crystal & symmetry & system & lab value & functional & remark & result \\
\hline
YAP (yttrium orthoaluminate) & - & - & YAlO3 (P63/mmc): volume = 12.34 Å³/atom (diffraction) & r2SCAN & - & V/N 10.2 Å³/atom \\
Y3InO6 & R-3, rhombohedral & antisite In on the Y sublattice, in the growth that favours it most & - & r2SCAN with HSE06 band edges & further charges may be stable & defect formation energy at the valence band maximum (q = 0) 0.39 eV \\
dithallium tritelluride (Tl2Te3) & C2/c, monoclinic & (10-1) surface plane, Te termination above Tl, from the bulk band edges & - & HSE06 & - & ionisation energy 4.85 eV \\
Zn2OS & I-42d & N on S's site & - & HSE06 & further charges may be stable & (2+/1+) level relative to the valence band maximum 0.51 eV; (2+/1+) level's depth below the conduction band minimum 2.05 eV; (1+/1-) level relative to the valence band maximum 0.88 eV; (1+/1-) level's depth below the conduction band minimum 1.68 eV \\